[r2SCAN] HgZnP (F-43m): N(E) within ~0.2 eV of EF = 0.538 states/eV per atom, avg. Fermi velocity vF = 7.125 10⁵ m/s
[PBEsol] trigonal InBSbP (P3m1, No. 156): N(E) within ~0.2 eV of EF = 0.359 states/eV per atom, avg. Fermi velocity vF = 8.380 10⁵ m/s
[r2SCAN] tetragonal TiAlN (I-4m2, No. 119): N(E) within ~0.2 eV of EF = 0.600 states/eV per atom
[AM05] L12 TaCo3: N(E) within ~0.2 eV of EF = 1.075 states/eV per atom, avg. Fermi velocity vF = 2.421 10⁵ m/s
[PBE] body-centered tetragonal In: N(E) within ~0.2 eV of EF = 0.470 states/eV per atom, avg. Fermi velocity vF = 14.32 10⁵ m/s, direction-averaged Drude plasma frequency = 10.03 eV, ab-plane unscreened plasma frequency = 10.11 eV, c-axis Drude plasma frequency = 9.858 eV, directionally averaged resistivity–mean free path product = 7.548 10⁻¹⁶ Ω m²; vs experimental value: plasma energy 10.9 eV (unrestricted Drude plus two-Lorentz fit)
[r2SCAN] tetragonal TiWCN (P4/mmm, No. 123): N(E) within ~0.2 eV of EF = 0.450 states/eV per atom, direction-averaged Drude plasma frequency = 8.391 eV, ab-plane unscreened plasma frequency = 8.129 eV, c-axis Drude plasma frequency = 8.891 eV, directionally averaged resistivity–mean free path product = 5.655 10⁻¹⁶ Ω m², in-plane ρ0 × λ (⊥ c) = 6.038 10⁻¹⁶ Ω m²
[r2SCAN] hexagonal TaP (P63/mmc, No. 194), on the lattice of VP: N(E) within ~0.2 eV of EF = 0.315 states/eV per atom, direction-averaged Drude plasma frequency = 4.488 eV, ab-plane unscreened plasma frequency = 4.389 eV, c-axis Drude plasma frequency = 4.681 eV, directionally averaged resistivity–mean free path product = 14.45 10⁻¹⁶ Ω m², in-plane ρ0 × λ (⊥ c) = 14.97 10⁻¹⁶ Ω m²
[PW91] trigonal Pt2Ga3 (P-3m1, No. 164): N(E) within ~0.2 eV of EF = 0.232 states/eV per atom
[PBEsol] shandite-type Ni3Sn2S2 (R-3m), +2.4% uniaxial strain along [0001], other dimensions held: N(E) within ~0.2 eV of EF = 0.550 states/eV per atom, strain energy Es = 5.043 meV/atom, stress along the uniaxial loading direction (positive for tension) = 3.847 GPa
[r2SCAN] Na2Zn (I4/mcm): N(E) within ~0.2 eV of EF = 0.348 states/eV per atom, direction-averaged Drude plasma frequency = 5.017 eV, ab-plane unscreened plasma frequency = 4.038 eV, c-axis Drude plasma frequency = 6.550 eV, directionally averaged resistivity–mean free path product = 16.43 10⁻¹⁶ Ω m², in-plane ρ0 × λ (⊥ c) = 25.62 10⁻¹⁶ Ω m²
[PBEsol] rhombohedral ordered Hf0.5Zr0.5C (R-3m, No. 166): N(E) within ~0.2 eV of EF = 0.149 states/eV per atom, direction-averaged Drude plasma frequency = 3.314 eV, ab-plane unscreened plasma frequency = 3.308 eV, c-axis Drude plasma frequency = 3.326 eV, directionally averaged resistivity–mean free path product = 30.34 10⁻¹⁶ Ω m², in-plane ρ0 × λ (⊥ c) = 30.45 10⁻¹⁶ Ω m²
[PBEsol] rocksalt HfN (Fm-3m, No. 225), at 3 GPa: N(E) within ~0.2 eV of EF = 0.295 states/eV per atom, avg. Fermi velocity vF = 11.16 10⁵ m/s, Hill-averaged shear modulus GH = 177.4 GPa, Hill Young's modulus EH = 446.2 GPa, elastic modulus C11 = 686.9 GPa, elastic modulus C12 = 116.4 GPa; vs experimental value: HfN (Fm-3m) at ambient pressure: Young's modulus 420 GPa (ceramic, 298 K, 5% porosity), C11 679 GPa (295 K, neutron scattering); HfN (cubic, Fm-3m) at ambient pressure: shear modulus 202 GPa; HfN (rock salt, Fm-3m) at ambient pressure: C12 119 GPa
[PBE] tetragonal NiRhAl2 (P4/mmm, No. 123): N(E) within ~0.2 eV of EF = 0.440 states/eV per atom, avg. Fermi velocity vF = 4.634 10⁵ m/s, Hill-averaged shear modulus GH = 77.27 GPa, Hill Young's modulus EH = 202.1 GPa, elastic modulus C11 = 239.6 GPa, elastic modulus C12 = 138.1 GPa
[PBEsol+D3(BJ)] AuAg2Cd (P-3m1), on the lattice of AuAg2In: N(E) within ~0.2 eV of EF = 0.290 states/eV per atom, avg. Fermi velocity vF = 10.62 10⁵ m/s
[r2SCAN] tetragonal LaCu2Si2 (I4/mmm, No. 139): N(E) within ~0.2 eV of EF = 0.271 states/eV per atom
[r2SCAN] tetragonal TiH2: N(E) within ~0.2 eV of EF = 0.339 states/eV per atom, direction-averaged Drude plasma frequency = 3.236 eV, ab-plane unscreened plasma frequency = 3.174 eV, c-axis Drude plasma frequency = 3.359 eV, directionally averaged resistivity–mean free path product = 16.05 10⁻¹⁶ Ω m², in-plane ρ0 × λ (⊥ c) = 16.68 10⁻¹⁶ Ω m²
[vdW-DF-cx] hexagonal VB2: N(E) within ~0.2 eV of EF = 0.402 states/eV per atom, avg. Fermi velocity vF = 4.864 10⁵ m/s, direction-averaged Drude plasma frequency = 6.011 eV, ab-plane unscreened plasma frequency = 5.727 eV, c-axis Drude plasma frequency = 6.541 eV, directionally averaged resistivity–mean free path product = 7.234 10⁻¹⁶ Ω m²
[r2SCAN] hexagonal TiAgPt2 (P-6m2, No. 187): N(E) within ~0.2 eV of EF = 0.750 states/eV per atom, avg. Fermi velocity vF = 4.674 10⁵ m/s, Hill-averaged shear modulus GH = 45.44 GPa, Hill Young's modulus EH = 124.9 GPa, elastic modulus C11 = 238.5 GPa, elastic modulus C12 = 132.3 GPa
[r2SCAN] B2 TiRu: N(E) within ~0.2 eV of EF = 0.240 states/eV per atom, avg. Fermi velocity vF = 6.701 10⁵ m/s, direction-averaged Drude plasma frequency = 4.708 eV, directionally averaged resistivity–mean free path product = 16.59 10⁻¹⁶ Ω m²
[vdW-DF-C09] rutile-type OsO2 (remark: doubtful): N(E) within ~0.2 eV of EF = 0.452 states/eV per atom
[AM05] rocksalt ScN, -1.2% biaxial strain in the (001) plane: N(E) within ~0.2 eV of EF = 0.033 states/eV per atom, strain energy Es = 5.216 meV/atom, average of the two in-plane principal stresses (tension taken as positive) = -6.137 GPa
[rev-vdW-DF2] hexagonal AlCu (P63/mmc, No. 194): N(E) within ~0.2 eV of EF = 0.273 states/eV per atom, avg. Fermi velocity vF = 7.725 10⁵ m/s
[r2SCAN+rVV10] tetragonal Ge2SiC (P-4m2, No. 115), +1.5% biaxial strain in the (001) plane: N(E) within ~0.2 eV of EF = 0.041 states/eV per atom, strain energy Es = 4.988 meV/atom, average of the two in-plane principal stresses (tension taken as positive) = 3.184 GPa
[PBEsol] tetragonal LiNiBC (P4/nmm, No. 129): N(E) within ~0.2 eV of EF = 0.647 states/eV per atom